Cd₃SeC₃ in P-6m2 by DFT (r2SCAN) → formation energy 0.7 eV/atom
Sr₂AgZn in Fm-3m by MACE-MPA-0 (machine-learned potential) → bulk modulus B 23 GPa
NaBaSF in P4/nmm, +2.4% axial strain in the [001] direction by DFT (r2SCAN) (remark: without LO-TO splitting) → top zone-centre optical mode 321 cm^-1
InAl₂P₃ in I-4m2, (001) plane strained biaxially by -1% by hybrid DFT (HSE06) → theoretical band-gap energy 2.2 eV
Ca3N2 in R-3c by PET-OMAD-S (machine-learned potential) → average lattice thermal conductivity at 300 K 5.750 W m-1 K-1, phonon thermal conductivity κph in the plane normal to c at 300 K 5.499 W m-1 K-1, lattice thermal conductivity κL along c at 300 K 6.251 W m-1 K-1, orientation-averaged phonon thermal conductivity at 300 K for isotopically pure material 5.797 W m-1 K-1
La₂AgAuIn₂Ga₄ in C2, (001) plane strained biaxially by +0.8% by DFT (r2SCAN) → cell parameter a 6.285 Å, cell length b 11.44 Å, cell parameter along the c axis 6.232 Å, ρ 8.091 g/cm³, average nearest-neighbor distance ⟨dNN⟩ 2.736 Å, minimum distance from Au to its nearest neighbors 2.503 Å
rhombohedral InSe, (0001) plane strained biaxially by -2% by BEEF-vdW → volume 32 Å^3/atom
Ni₃AuSn₂ in P-3m1 by HISS → electronic density of states near the Fermi level (within about 0.2 eV) 0.244 states/eV per atom
HfMoGaC in P-3m1 by revTPSS (remark: doubtful: it includes the strain energy of another functional's geometry) → formation energy -0.5 eV/atom
Nb₂Ni₄Al₃Ge₃ in I4/mmm, P = 10 GPa by optB88-vdW → electronic density of states near the Fermi level (within about 0.4 eV) 0.339 states/eV per atom
SrO₂ in Cmcm by DFT (LDA) → theoretical band-gap energy 2.5 eV
theta-MnN in I4/mmm, +2.4% biaxial strain in the (001) plane, other dimensions held by hybrid DFT (HSE06) → theoretical band-gap energy 0.0 eV
Li₂MgZnN₂ in R3m, shear strain of +3% between the [11-20] and [1-100] directions by rMS-RPBEl → theoretical band-gap energy 1.3 eV
Al₂BNP₂ in Cm by PET-MAD-S 1.6 (machine-learned potential) → volume 14 Å^3/atom
RbKS in F-43m by hybrid DFT (HSE06) → theoretical minimum direct energy gap 3.384 eV
Ba₃O₂Te in P-3m1 by hybrid DFT (HSE06) → theoretical band-gap energy 1.3 eV
MgZn7S6Se2 in P3m1 by DD-RSH-CAM → theoretical minimum direct energy gap 3.452 eV
BeCu₂GeS₄ in I-42m by DFT (LDA) → volume 16 Å^3/atom
TaCu₃Zn₂ in P4/mmm by HSEsol → theoretical band-gap energy 0.0 eV
Y₂In in P6₃/mmc, +2.4% axial strain in the [1-100] direction by DFT-PBEsol (remark: without LO-TO splitting) → top zone-centre optical mode 167 cm^-1
GaS in Pnnm, +1% uniaxial strain along [100] by hybrid DFT (HSE06) → theoretical band-gap energy 2.6 eV; vs measured: unstrained GaS (beta, hexagonal layered, P63/mmc): band gap = 2.62 eV (single crystal, 10 K, optical transmission)
YNbSe₄ in C2/c by MACE-MPA-0 (machine-learned potential) (remark: without LO-TO splitting) → top zone-centre optical mode 199 cm^-1
TiAg₂Zn in I4/mmm by rev-vdW-DF2 → electronic density of states near the Fermi level (within about 0.2 eV) 0.515 states/eV per atom, mean magnitude of the group velocity on the Fermi surface 4.021 10⁵ m/s
LiCdTeI in R3m by PET-OMat-S+D3(BJ) (machine-learned potential) → lowest optical phonon frequency at Γ (imaginary shown as negative) 24.73 cm^-1, average lattice thermal conductivity at 300 K 1.997 W m-1 K-1, phonon thermal conductivity κph in the plane normal to c at 300 K 2.296 W m-1 K-1, lattice thermal conductivity κL along c at 300 K 1.399 W m-1 K-1, orientation-averaged phonon thermal conductivity at 300 K for isotopically pure material 2.006 W m-1 K-1